{"compound": "orthorhombic ordered Mg₀.₅Cd₀.₅Te", "space_group": "Amm2", "system": "+3% uniaxial strain along [010], other dimensions held", "method": "revM11", "computed smallest direct gap [eV]": 6.166, "median energy of the optical transitions [eV]": 9.727}
{"compound": "orthorhombic Fe₄PtNi", "space_group": "Cmmm", "system": "-0.8% biaxial strain in the (001) plane", "method": "GGA-PBEsol", "longest distance from Ni to its first shell of neighbours [Å]": 2.598, "strain normal to the (001) plane [%]": 1.288}
{"compound": "orthorhombic CO₂", "space_group": "Pbcn", "system": "at 1.5 GPa", "method": "G0W0+BSE", "binding energy of the lowest direct exciton [eV]": 4.198, "refractive index at 589 nm with excitons": 1.473, "measured": "CO2 (cubic) at ambient pressure: refractive index 1.4 (at 589 nm, solid CO2)"}
{"compound": "Ta5Nb3", "space_group": "P4/mmm", "system": "+0.75% biaxial strain in the (001) plane", "method": "WC", "computed band gap [eV]": 0.00}
{"compound": "BaRu2GeP", "space_group": "I4mm", "method": "GGA-PBEsol", "volume [Å³ per atom]": 19.6}
{"compound": "Pb3ZrTiRuO9", "space_group": "Amm2", "system": "-1.2% biaxial strain in the (100) plane", "method": "MACE-MPA-0 (machine-learned potential)", "energy relative to the unstrained cell [meV/atom]": 2.232, "mean in-plane stress, positive in tension [GPa]": -2.267}
{"compound": "rhombohedral Fe₆IrAl", "space_group": "R-3m", "method": "HSE", "volume [Å³ per atom]": 12.9}
{"compound": "rhombohedral RbYbO₂", "space_group": "R-3m", "method": "mBJ", "remark": "doubtful", "hole mass (harmonic mean over directions) [m_e]": 1.835}
{"compound": "triclinic CH₃N₃O₂S", "space_group": "P-1", "system": "+3% uniaxial strain along [001], other dimensions held", "method": "rVV10", "remark": "doubtful", "hole mass (harmonic mean over directions) [m_e]": 4.875}
{"compound": "tetragonal HfScIr₂", "space_group": "P4/mmm", "method": "r²SCAN", "volume [Å³ per atom]": 17.1}
{"compound": "triclinic C₃H₅N₉", "space_group": "P-1", "system": "+3% biaxial strain in the (001) plane, other dimensions held", "method": "r2SCAN+D3(BJ)", "mean electron mass [electron masses]": 2.65}
{"compound": "orthorhombic ordered GaTe₀.₅Se₀.₅", "space_group": "Ima2", "system": "+1.5% biaxial strain in the (001) plane", "method": "r²SCAN", "computed smallest direct gap [eV]": 0.443, "measured": "GaTe0.5Se0.5 (alloy, monoclinic, C2/m): band gap 1.8 eV (nanostructure, photoluminescence)"}
{"compound": "rhombohedral SnHg₂ZnTe₄", "space_group": "R3m", "method": "GGA-PBEsol", "energy of formation [eV per atom]": -0.16}
{"compound": "hexagonal Ti₅Ge", "space_group": "P-62m", "method": "GGA-PBEsol", "energy of formation [eV per atom]": -0.26}
{"compound": "cubic Nb₆NiAg", "space_group": "Pm-3", "method": "SevenNet-l3i5 (machine-learned potential)", "volume [Å³ per atom]": 17.4}
{"compound": "In3GaAs3Bi", "space_group": "Cm", "method": "r²SCAN", "density [g/cm³]": 6.001, "mean distance to the nearest neighbour [Å]": 2.603, "lattice constant a [Å]": 14.54, "lattice constant b [Å]": 4.342, "lattice constant c [Å]": 7.548, "β of the conventional cell [°]": 99.93}